Computed values

Calculations on ScZr3 (Pm-3m) with DFT (r2SCAN) yield a volume of 23.4 Å³ per atom.

With r2SCAN+rVV10, we obtain for Pd4Cu3H3 (I4mm) a formation energy of -0.09 eV per atom.

With DD-RSH-CAM with spin-orbit coupling, we obtain for MoSi2N4 (R3m) a theoretical band gap of 2.56 eV. In experiments on MoSi2N4 (P-6m2), the band gap is 1.94 eV (film, 2D layer grown by CVD).

With r2SCAN+rVV10, we obtain for Tl3SbS3 (R3m) a density of 7.13 g/cm³, an energy above competing phases of -8 meV/atom and a cohesive energy of 3.15 eV/atom.

Calculations on NiSeO4 (Cmcm) with r2SCAN+U yield a largest atomic moment of 1.72 μB, a magnetisation of 0.00 T and a lead of parallel spins over the best other order of -12.3 meV per magnetic atom.

Calculations on Hg4Ni4OF13 (F-43m) with DFT (r2SCAN) yield a contrast of the reflectance between polarisations at 555 nm of 1 points.

Calculations on Ta3W4Si14 (C222) (NSP calculation) with r2SCAN+rVV10 yield a density of 9.62 g/cm³, a cohesive energy of 6.36 eV/atom and a states at Fermi level of 0.194 per eV per atom.

Calculations on Sr4TiNb2WO12 (I4/mmm) with DFT (r2SCAN) yield a volume of 12.7 Å³ per atom.

With DFT (r2SCAN), we obtain for Ti5Ge3 (I4/mcm) a formation energy of -0.72 eV per atom. As measured, Ti5Ge3 (P63/mcm) has a formation enthalpy of -558 kJ/mol, or -0.723 eV per atom (give or take 0.052, by the third law with an estimated entropy, at 298 K, by Knudsen effusion mass spectrometry).

With hybrid DFT (HSE06), we obtain for orthorhombic Y2W3O12 (Pbcn) a theoretical band gap of 6.18 eV.

With r2SCAN+U, we obtain for SrPbCu4O4 (P-1) a magnetic moment of 0.00 μB per atom.

With r2SCAN with the coupling to phonons, we obtain for Ti4SiC3 (P63/mmc) a Sommerfeld coefficient γ in r2SCAN of 11.35 mJ/(mol K²).

Calculations on Ag3Au3Nb2Te8 (R3m) with r2SCAN+rVV10 yield a density of 7.12 g/cm³, an energy above competing phases of 18 meV/atom and a cohesive energy of 3.62 eV/atom.

With hybrid DFT (HSE06), we obtain for AlSi8As (R3m) a theoretical band gap of 1.10 eV.

With hybrid DFT (HSE06), we obtain for InNbCl3 (R-3) a theoretical band gap of 0.50 eV.

Calculations on Sc4Os3Pb (Im-3m) with DFT (PBEsol) yield a magnetic moment of 0.00 μB per atom.

Calculations on ScSnS2 (R-3m) with r2SCAN+rVV10 yield a bulk modulus of 60 GPa.

With DFT (r2SCAN), we obtain for CrVO4 (Cmmm) a largest atomic moment of 2.08 μB, a magnetisation of 0.61 T, a size of the spin polarisation at Fermi level of 100 % and a lead of parallel spins over the best other order of 20 meV per magnetic atom. Experiment gives CrVO4 (Cmcm) an ordered moment of 2.1 μB (powder, for Cr, 4.2 K, low-resolution neutron diffraction).

Calculations on the (210) surface of Cs2HgCdF6 (Fm-3m) with DFT (PBEsol) yield a surface energy of 0.36 J/m².

With r2SCAN+U, we obtain for Y2CrTaO7 (Imma) a bulk modulus of 195 GPa.

Calculations on half-Heusler TaCoSn (F-43m) with hybrid DFT (HSE06) yield a theoretical least direct gap of 1.98 eV.

Calculations on ScSe (P63/mmc) (spin-orbit: if heavy) with anisotropic Eliashberg theory in r2SCAN yield a superconducting temperature by anisotropic Eliashberg theory in r2SCAN, with any correction for spin-orbit coupling of 0.1 K.

Calculations on Cu3HfTa3O11 (Cc) with r2SCAN+U yield a volume of 11.9 Å³ per atom.

Calculations on SO2 (Imm2) with HSE06+D3 yield a volume of 19.2 Å³ per atom. Experiment gives SO2 (Aea2) a volume of 18.45 Å³/atom (143 K, diffraction).

With a learned potential, harmonic, on a structure that the potential relaxed and DFT didn't, we obtain for Al5Ge3 (Cmcm) a lowest optical phonon at Γ (negative if imaginary) by a learned potential of 37 cm⁻¹, a highest phonon at Γ without the LO shift by a learned potential of 333 cm⁻¹, a lowest phonon among the waves that double the cell (negative if imaginary) by a learned potential of 16 cm⁻¹, a most imaginary phonon (negative, or 0 if there is none) by a learned potential of 0 cm⁻¹, a top of the phonon spectrum by a learned potential of 336 cm⁻¹ and a mean phonon frequency by a learned potential of 194 cm⁻¹.

With r2SCAN+D4, from the optical spectrum, we obtain for ZrTe2 (R-3m) a plasma energy of the free electrons of 1.63 eV.

With r2SCAN+DMFT at 600 K, paramagnetic, with an assumed rate for phonons, we obtain for NaCu3O4 (Pm-3n) (double counting: following, bands: r2scan, kelvin: 600) a resistivity at 600 K by DMFT of 131 μΩ cm.

With HSE06, on the structure from r2SCAN+U, of the electrons alone, at long wavelengths, we obtain for MnV2O6 (Pbcn) a refractive index of 2.597 and a birefringence of 0.249.

Calculations on AgTiS2 (P63/mmc) with DFT (r2SCAN) yield a volume of 19.2 Å³ per atom.

Calculations on Li5AgTa2Te8 (P-42m) with DFT (r2SCAN) yield a bulk modulus of 9 GPa.

With Boltzmann equation in the hybrid HSE06, we obtain for Cs2TiSnMo2O8(AsO4)2 (P-1) (temperature: 300) a mean width of the phonons, as a share of their frequency, at 300 K by the Boltzmann equation in HSE06 of 15.29 %.

Calculations on alpha-MgH2 with GW (G₀W₀@r2SCAN) yield a theoretical band gap of 6.36 eV.